Calculated properties

TiPd12In3 in P4/mmm | r2SCAN | mean atomic volume 15.7 Å^3/atom
C7H6N2S in P21/m | r²SCAN+rVV10 | mean atomic volume 10.3 Å^3/atom; vs experimental value: volume 10.90 Å³/atom (294 K, diffraction)
monoclinic Ir3LiO8 in P21/c | r2SCAN | mean atomic volume 10.4 Å^3/atom
monoclinic TiPbSiO5 in C2/c | r2SCAN | mean atomic volume 12.4 Å^3/atom